DFT results

When Cu substituting for Zn (6-fold site) in Zn2TiO4 in P4322 (1 in 8) is calculated with r2SCAN, the substitution energy is 1.97 eV.

We ran r2SCAN on neutral lithium in an interstitial position in RbMgBiCl6 in P312 (periodic cell with 27 atoms) and found that its M_tot per cell is 1 Bohr magnetons and its highest spin magnetic moment among all atomic sites is 0.444 Bohr magnetons.

When the (010) surface of GaAl2B2N5 in Imm2 (7.1 Å film) is calculated with r2SCAN+SOC, the computed Eg (direct) is 2.082 eV.

When Mg4Zn4SeTe7 in Pmm2 is calculated with PET-OMat-S (machine-learned potential), the atomic volume is 31.1 Å³ per atom.

When the (1 1 0) Zr5RhZn4 surface in P4/mmm (9.4 Å thick layer) is calculated with HISS (remark: doubtful: it includes the strain energy of another functional's geometry), the surface formation energy is 1.86 J/m².

When a substitutional molybdenum impurity at the titanium site in GdFeO3-type YTiO3 (on 1 of 8 sublattice sites) is calculated with PBE0-1/3, the computed energy of the lowest unoccupied state relative to the highest occupied state is 3.957 eV and the M_tot per cell is 10 Bohr magnetons.

When Sr5TaSb3O15 in P3m1 is calculated with r2SCAN0, the computed band gap Eg is 4.02 eV.

When a sheet of orthorhombic antimony selenide (2-layer) is calculated with HSE06@PBE, the VBM depth below vacuum is 5.32 eV. Experiment gives Sb2Se3 (orthorhombic, Pbnm setting, Pnma) an ionisation energy of 5.13 eV ((100) face, XPS valence band edge and secondary electron cut-off).

We ran r2SCAN+D3(BJ) on OsHBr6 in C2/m and found that its atomic volume is 27.2 Å³ per atom.

We ran r2SCAN on the (1 0 0) dititanium carbide surface in Pnma (19.8 Å thick layer) and found that its mean nearest-neighbour distance is 2.099 Å, its film thickness (nucleus to nucleus) is 19.16 Å and its minimum distance between any two atoms is 2.029 Å.

We ran PBEsol on W2MoGe3Si3 in I4mm and found that its enthalpy of formation is -0.29 eV per atom.

We ran PBEsol on La4NP2Sb in Cmcm and found that its DOS within ~0.4 eV of EF is 0.202 states/eV per atom.

When a substitutional arsenic impurity at the platinum site in Cu3Au-type PtNi3 (on 1 of 8 sublattice sites) is calculated with SevenNet-0 (machine-learned potential), the substitution energy is -0.82 eV.

When neutral oxygen in an interstitial position in Zr4SnPN2 in P-6m2 (periodic cell with 32 atoms) is calculated with N12, the DOS within ~0.4 eV of EF is 0.361 states/eV per atom.

When AuIn2 in P31m is calculated with r2SCAN, the DOS within ~0.4 eV of EF is 0.405 states/eV per atom.

We ran rev-vdW-DF2 on Mg substituting for Sn (site 1 of 2) in SnS2 in R-3m (1 in 12) (remark: doubtful: it includes the strain energy of another functional's geometry) and found that its substitution energy is 0.61 eV.